DFT results

rhombohedral ordered MgSe₀.₅Te₀.₅ (R-3m), -0.5% uniaxial strain parallel to [1-100] | r2SCAN | volume 23 Å³/atom
rhombohedral PdNiO₂ (R-3m), (0001) in-plane biaxial strain of -0.5% | r2SCAN-L | volume 11 Å³/atom
Ga4AlP3As2 (R3m), +1.5% biaxial strain in the (10-10) plane | GFN1-xTB (tight binding) | volume 23 Å³/atom
trigonal Ga₅AlAs₂Sb₄ (P3m1) | r2SCANh | volume 27 Å³/atom
MoO3 (Cc) | PBEsol | volume 14 Å³/atom [experiment: MoO3 (Pnma): volume 12.68 Å³/atom (293 K, diffraction)]
Zr2Ru (I4/mmm) | PBEsol | volume 18 Å³/atom
tetragonal Ba₆InGaO₁₀ (I-42m) | SCAN+rVV10 | volume 17 Å³/atom
tetragonal RhPd₂Sn (P4/mmm) | HSEsol | volume 15 Å³/atom
trigonal Hf₂CN₄ (P-3m1) | r2SCAN | volume 12 Å³/atom
MgAg2ZrSe4 (I-42m) | PBEsol | volume 27 Å³/atom
tetragonal Cs₂SrZnI₂Br₄ (I4/mmm) | PBEsol | volume 37 Å³/atom
NbCr3C4 (Pm-3m) | PBEsol | volume 9 Å³/atom
tetragonal Ga₂AlP₂As (I-4m2), (001) in-plane biaxial strain of -1.5% | PET-OMAD-S (machine-learned potential) | volume 21 Å³/atom
CaSb2TiO6 (R3) | r2SCAN | volume 15 Å³/atom
orthorhombic Pb₃Mg₂Se₂Te₃ (Imm2) | PET-MAD-S 1.6 (machine-learned potential) | volume 30 Å³/atom
YRu (Pm-3m) | r2SCAN+SOC | volume 20 Å³/atom
theta-manganese mononitride (I4/mmm), (001) in-plane biaxial strain of +0.8% | PBEsol | volume 9 Å³/atom
tetragonal Ta₃V₂ (I4/mmm) | HSE06 | volume 16 Å³/atom
cubic NbCoSi (F-43m), +3% uniaxial strain parallel to [111] | r2SCAN | volume 15 Å³/atom
tetragonal TiNbSi₂As₂ (P4mm) | PET-OMat-S (machine-learned potential) | volume 16 Å³/atom
Y4HfZrN6 (C2/m), -1.2% biaxial strain in the (001) plane | HSEsol+SOC | volume 13 Å³/atom
CuAu-ordered Ga₀.₅Al₀.₅N | r2SCAN | volume 11 Å³/atom
tetragonal V₂Te (P4/nmm) | rVV10 | volume 19 Å³/atom
TaNb3N4 (Cmm2) | r2SCAN | volume 11 Å³/atom